crystal; space group; case; functional; remark; highest zone-center phonon [cm⁻¹]; measured
BaHBrCl; Pm; -0.5% biaxial strain in the (001) plane; r2SCAN+D4; without LO-TO splitting; 4342; -
Rh3PtAl4; Pmmm; -; hybrid DFT (HSE06); without LO-TO splitting; 337; -
VFe4AlSi2; R-3m; -; DFT (r2SCAN); without LO-TO splitting; 397; -
Ba2RhTaO6; Fm-3m; -; PET-MAD-S 1.6 (machine-learned potential); without LO-TO splitting; 796; -
8H-SiC; P63mc; +1% biaxial strain in the (0001) plane; DFT-PBEsol; without LO-TO splitting; 931; unstrained SiC (3-layer polytype, F-43m): highest zone-centre phonon = 795 cm⁻¹ (Raman)
NiCuAl2; P-6m2; -; SOGGA11; without LO-TO splitting; 319; -
RbTaF6; Fm-3m; +2% uniaxial strain along [001], other dimensions held; DFT-PBEsol; without LO-TO splitting; 678; -
Nb3Mn2Fe; P4/mmm; -; DFT (r2SCAN); without LO-TO splitting; 286; -
NiB; Cmcm; [010] axis strained by -4.5%, remaining dimensions unchanged; DFT-PBEsol; without LO-TO splitting; 834; -
ScAl5N6; P3m1; -; DFT-PBEsol; without LO-TO splitting; 829; -
BaPdZnIn; R3m; on the lattice of BaAuZnIn; hybrid DFT (HSE06); without LO-TO splitting; 159; -
HfZrCo2Zn; Imm2; [010] axis strained uniaxially by +2.25%; MACE-MPA-0 (machine-learned potential); without LO-TO splitting; 246; -
Au2AgAl; P4/mmm; -; DFT-PBEsol; without LO-TO splitting; 250; -
TiSi2C3; P63mc; -; PET-MAD-S 1.6+D3(BJ) (machine-learned potential); without LO-TO splitting; 875; -
zinc-blende AlAs; F-43m; +1.5% shear strain between [001] and [110]; DFT (r2SCAN); without LO-TO splitting; 360; unstrained AlAs (zinc blende, F-43m): highest zone-centre phonon = 363 cm⁻¹ (Raman)
RbMg4P2As; P4/mmm; +3.6% uniaxial strain along [100]; PET-OMat-S+D3(BJ) (machine-learned potential); without LO-TO splitting; 362; -